{"formula": "Li2CuIn", "sg": "No. 225", "xc": "DFT (PBEsol)", "formation energy [eV/atom]": -0.1}
{"formula": "Y2GeSiO7", "sg": "No. 8", "case": "uniaxial strain ε = +1.5% along [001]", "xc": "DFT (PBE)", "total energy per atom referenced to zero strain [meV/atom]": 1.051, "σ_uniaxial (tensile > 0) [GPa]": 1.685}
{"formula": "Hf3SnS3Se5", "sg": "No. 156", "xc": "PBE+D3(BJ)", "formation energy [eV/atom]": -1.2}
{"formula": "osmium diselenide", "sg": "No. 58", "xc": "revTPSS", "remark": "doubtful: it includes the strain energy of another functional's geometry", "formation energy [eV/atom]": -0.1, "experimental value": "OsSe2 (Pa-3): formation enthalpy = -136 kJ/mol, or -0.4698 eV/atom (powder, 298 K, torsion effusion decomposition pressures)"}
{"formula": "Ru2Ni", "sg": "No. 129", "case": "(100) plane strained biaxially by +1%", "xc": "PET-MAD-S 1.6 (machine-learned potential)", "cell volume per atom [Å³ per atom]": 13}
{"formula": "Pt3PdGe4", "sg": "No. 6", "case": "uniaxial strain ε = -1% along [010]", "xc": "r2SCAN meta-GGA", "cell volume per atom [Å³ per atom]": 16}
{"formula": "CdSnSb2", "sg": "No. 160", "case": "+1.5% [1-100] uniaxial strain, lateral dimensions fixed", "xc": "DFT-LDA", "near-Fermi-level density of states (DOS, window half-width ≈ 0.2 eV) [states/eV per atom]": 0.217, "average v_F [10⁵ m/s]": 4.611, "total energy per atom referenced to zero strain [meV/atom]": 1.651, "σ_uniaxial (tensile > 0) [GPa]": 1.015}
{"formula": "Ba2TiRuO6", "sg": "No. 123", "xc": "DFT (PBEsol)", "total magnetic moment per atom [μB/atom]": 0.0}
{"formula": "Mg3Zn3W2N8", "sg": "Pm", "xc": "DFT (PBEsol)", "cell length a [Å]": 5.267, "lattice constant b [Å]": 6.622, "c lattice constant [Å]": 5.725, "ρ [g/cm^3]": 6.226, "average nearest-neighbor distance [Å]": 1.938, "angle β between the conventional lattice vectors a and c [degrees]": 90.02}
{"formula": "In3V3N8", "sg": "No. 6", "case": "(001) plane strained biaxially by +2.4%", "xc": "DFT (PBE)", "cell length a [Å]": 8.336, "lattice constant b [Å]": 3.419, "c lattice constant [Å]": 8.271, "ρ [g/cm^3]": 4.745, "average nearest-neighbor distance [Å]": 1.889, "minimum distance from N to its nearest neighbors [Å]": 1.712}
{"formula": "Mn3Ga", "sg": "No. 223", "xc": "r2SCAN meta-GGA", "near-Fermi-level density of states (DOS, window half-width ≈ 0.2 eV) [states/eV per atom]": 0.424, "spin polarisation of the electronic states near the Fermi level [%]": -12.00, "largest local magnetic moment (spin contribution) [Bohr magnetons]": 3.766, "experimental value": "Mn3Ga (D0_22, I4/mmm): ordered moment = 3.29 μB (for Mn, 2b site, total magnitude, tilted 21 deg from c-axis, neutron diffraction)"}
{"formula": "alpha-strontium disilicide", "xc": "r2SCAN meta-GGA", "speed of sound (longitudinal, polycrystalline) [km s⁻¹]": 5.681, "S-wave velocity of the polycrystalline material [km s⁻¹]": 3.209, "Debye characteristic temperature from elastic data [K]": 371.9, "experimental value": "Debye temperature = 380 K (polycrystal, from elastic constants, quoted from Hashimoto et al.)"}
{"formula": "TlInI2", "sg": "No. 123", "xc": "RPBE", "lowest zone-center optical phonon frequency (negative if imaginary) [1/cm]": -33.88}
{"formula": "Zr4Hf3N7", "sg": "No. 12", "case": "(001) plane strained biaxially by +3%", "xc": "MACE-MPA-0 (machine-learned potential)", "cell volume per atom [Å³ per atom]": 12}
{"formula": "AgCu2Sn", "sg": "No. 216", "xc": "DFT-LDA", "near-Fermi-level density of states (DOS, window half-width ≈ 0.2 eV) [states/eV per atom]": 0.216, "average v_F [10⁵ m/s]": 12.18}
{"formula": "Nb2W2SSe7", "sg": "P3m1", "case": "at 4 GPa", "xc": "GFN1-xTB (tight binding)", "near-Fermi-level density of states (DOS, window half-width ≈ 0.4 eV) [states/eV per atom]": 0.568}
{"formula": "Mg2CdFeO4", "sg": "P4/mmm", "case": "at 10 GPa", "xc": "DFT (PBEsol)", "near-Fermi-level density of states (DOS, window half-width ≈ 0.2 eV) [states/eV per atom]": 0.371, "spin polarisation of the electronic states near the Fermi level [%]": -69.78, "largest local magnetic moment (spin contribution) [Bohr magnetons]": 2.713}
{"formula": "Cu2PbSnS5", "sg": "No. 156", "xc": "DFT-LDA", "formation energy [eV/atom]": -0.3}
{"formula": "Ti5Cr2N7", "sg": "C2/m", "case": "C2/m order with 48% unlike pairs", "xc": "SevenNet-0 (machine-learned potential)", "cell volume per atom [Å³ per atom]": 9}
{"formula": "high quartz (silica)", "case": "(10-10) plane strained biaxially by -1.2%", "xc": "Tersoff (force field)", "cell volume per atom [Å³ per atom]": 14, "experimental value": "unstrained SiO2 (P6222): volume = 13.23 Å³/atom (diffraction)"}
{"formula": "ordered Mg0.25Cd0.5Zn0.25Se", "sg": "No. 156", "xc": "SevenNet-0+D3(BJ) (machine-learned potential)", "Voigt–Reuss–Hill shear modulus [GPa]": 12.66, "VRH-averaged elastic modulus E [GPa]": 35.03, "C11 [GPa]": 65.81, "C12 [GPa]": 44.19, "C13 [GPa]": 36.30, "C33 [GPa]": 85.37}
{"formula": "YBaCuFeO5", "sg": "No. 99", "case": "(001) plane strained biaxially by -1%", "xc": "DFT (PBE)", "total magnetic moment per atom [μB/atom]": 0.5}
{"formula": "S", "sg": "Pm-3m", "case": "+1.5% uniaxial strain along [111]", "xc": "DFT (PBE)", "near-Fermi-level density of states (DOS, window half-width ≈ 0.2 eV) [states/eV per atom]": 0.474, "average v_F [10⁵ m/s]": 14.67}
{"formula": "ZnSc2O4 spinel", "xc": "DFT-LDA", "direction-averaged hole mass m_h (harmonic mean) [m_e]": 0.929}
{"formula": "orthorhombic BaCl2", "sg": "Pnma", "xc": "DFT (PBEsol)", "remark": "without LO-TO splitting", "highest Γ-point phonon frequency [1/cm]": 205}
{"formula": "Ag3NbSe4", "sg": "No. 215", "xc": "DFT (PBE)", "direction-averaged hole mass m_h (harmonic mean) [m_e]": 0.667, "Voigt–Reuss–Hill shear modulus [GPa]": 10.75, "VRH-averaged elastic modulus E [GPa]": 27.55, "C11 [GPa]": 44.50, "C12 [GPa]": 9.36}
{"formula": "dirhodium phosphide", "sg": "No. 62", "case": "in the Co2P lattice", "xc": "DFT (PBEsol)", "average nearest-neighbor distance [Å]": 2.152, "average distance from the Rh site to the atoms in its nearest-neighbour shell [Å]": 2.510}
{"formula": "BaTaSbO6", "sg": "No. 216", "xc": "MACE-MPA-0+D3(BJ) (machine-learned potential)", "Voigt–Reuss–Hill shear modulus [GPa]": 109.8, "VRH-averaged elastic modulus E [GPa]": 272.1, "C11 [GPa]": 359.6, "C12 [GPa]": 81.25, "C44 [GPa]": 93.57, "Poisson's ratio (Hill)": 0.239}
{"formula": "HfSnS2Te2", "case": "sheet, -3% uniaxial strain in its plane, at right angles to a shortest lattice vector", "xc": "DFT (PBE)", "remark": "doubtful", "vacuum work function [eV]": 5.2}
{"formula": "ordered Hg0.5Zn0.5S", "sg": "No. 186", "xc": "PBE+D3(BJ)", "cell volume per atom [Å³ per atom]": 22}
{"formula": "L10 CoFe", "sg": "P4/mmm", "case": "at 7.5 GPa", "xc": "r2SCAN meta-GGA", "remark": "doubtful: it includes the strain energy of another functional's geometry", "enthalpy difference with respect to the CsCl-type structure [meV/atom]": 0.630}
{"formula": "tantalum pentoxide", "sg": "No. 65", "xc": "PBE0+D3(BJ)", "theoretical lowest direct bandgap [eV]": 4.911, "experimental value": "Ta2O5 (Amm2): band gap = 4.0 eV (powder, diffuse reflectance)"}